With Boltzmann equation in PET-MAD, on a structure that the potential relaxed and DFT didn't, with V's mass set to 92.9, we obtain for LaMg2VN4 (P3121) (temperature: 300, mass of: V, mass: 92.9) a MLIP-BTE ⟨κl⟩ at room temperature with one element assigned a different mass of 2.31 W/m-K, a lattice thermal conductivity along the most conductive direction at room temperature from the Boltzmann transport equation (machine-learned potential, atomic mass of one element changed) of 2.52 W/m-K, a lattice thermal conductivity along the least conductive direction at room temperature (BTE, machine-learned potential, atomic mass of one element changed) of 2.21 W/m-K, a ratio of κph along the most conductive direction to that along the least conductive at room temperature with one element assigned a different mass (Boltzmann transport, ML force field) of 1.14, a MLIP-BTE mean phonon thermal conductivity κph at room temperature with no isotopic disorder and the atomic mass of one element replaced of 2.35 W/m-K and a mean relative phonon linewidth at room temperature (BTE, machine-learning potential, one element's mass changed) of 2.36 %.
Calculations on LiInSi2N4 (I-4) with DFT (r2SCAN) yield a formation energy per atom of -1.00 eV per atom.
With DFT (r2SCAN), we obtain for the (331) surface of Co2BeSi (Fm-3m) a specific surface energy of 2.74 J m⁻².
With DFT (r2SCAN), we obtain for chalcopyrite BeGeP2(1 1 2) (remark: may be polar) a specific surface energy of 1.33 J m⁻².
Calculations on SnS (P41212) with r2SCAN+rVV10 yield a volume per atom of 24.1 Å³ per atom. In the lab, SnS (Pnma) shows a volume of 24.54 Å³/atom (diffraction).
With phonons at Γ and the response to a field (r2SCAN+rVV10), we obtain for Sc2TeS2 (Immm) (temperature: 300, bands: hse06, carriers: electrons, doping: 19) an εs (AMSET input) of 19.2 and an effective polar optical phonon energy of 38 meV.
With DFT (r2SCAN), we obtain for Ca4Ta3NbN8 (P63/mmc) (remark: the magnetic order is undecided) a net spin moment of 0.14 μ_B/atom.
With hybrid DFT (HSE06), we obtain for (NO2)MoOF5 (Cm) a calculated minimum direct band gap of 5.29 eV.
Calculations on NaCdSb (Pbca) with DFT (r2SCAN) yield a ρ of 5.33 g/cc and an energy relative to competing phases of 11 meV per atom.
With DFT (r2SCAN), we obtain for YZrAl6 (P4/mmm) an ω_log (r2SCAN) of 24.2 meV and a λ⟨ω²⟩ (r2SCAN) of 226 meV².
Calculations on sulvanite Cu3NbTe4 (P-43m) with r2SCANh yield a net spin moment of 0.00 μ_B/atom.
Calculations on Na2NiBeGa4As3 (R3m) with DFT (r2SCAN) yield a volume per atom of 19.3 Å³ per atom.
With DFT (r2SCAN), we obtain for ScNb2MoC3H (R3m) a ρ of 6.76 g/cc, a cohesive energy of 6.48 eV per atom and a Fermi-level density of states of 0.345 per eV per atom.
With hybrid DFT (HSE06), we obtain for RbSnGeSbTe (P42) a formation energy per atom of -0.31 eV per atom.
With DFT (r2SCAN), we obtain for BeB6C (C2/m) a TDDFT reflectance at 58.4 nm of 40.2 %, a TDDFT reflectance at 30.4 nm of 1.2 %, a TDDFT absorption depth at 58.4 nm of 6.8 nm and a TDDFT absorption depth at 30.4 nm of 52.4 nm.
With DFT (r2SCAN), we obtain for copper(I) borate (R-3c) a clamped-ion permittivity ε∞ computed with the r2SCAN functional of 5.56.
With time-dependent r2SCAN, we obtain for Mg2AlB6 (P6/mmm) a main EELS peak energy (TDDFT) of 21.1 eV.
With DFT (PBEsol), we obtain for YZr6NbN8 (Fm-3m) a modulus of rigidity (G) of 155 GPa and an elastic modulus (E) of 390 GPa.
Calculations on calcium manganite (Cmcm) with r2SCAN+U yield a modulus of rigidity (G) of 113 GPa and an elastic modulus (E) of 279 GPa.
Calculations on Ba3LaZr2Ti2N8 (P4mm) with r2SCAN+rVV10, for the best-conducting or the mean polarisation yield a lowest plasmon energy (best-conducting or mean polarization) of 0.96 eV.
With DFT (r2SCAN), we obtain for CuScO3 (Pnma) (start: r²SCAN) a starting DFT (r2SCAN) gap for G0W0 of 1.11 eV.
Calculations on MgBeO2 (I-42d) with DFT (r2SCAN) yield a ρ of 3.00 g/cc, an energy relative to competing phases of 150 meV per atom and a cohesive energy of 5.62 eV per atom.
Calculations on MgAl2SiP4 (Pmc21) with r2SCAN+rVV10 yield a formation energy per atom of -0.62 eV per atom.
Calculations on ZnAl2S4 (I-4) with hybrid DFT (HSE06) yield a formation energy per atom of -1.16 eV per atom.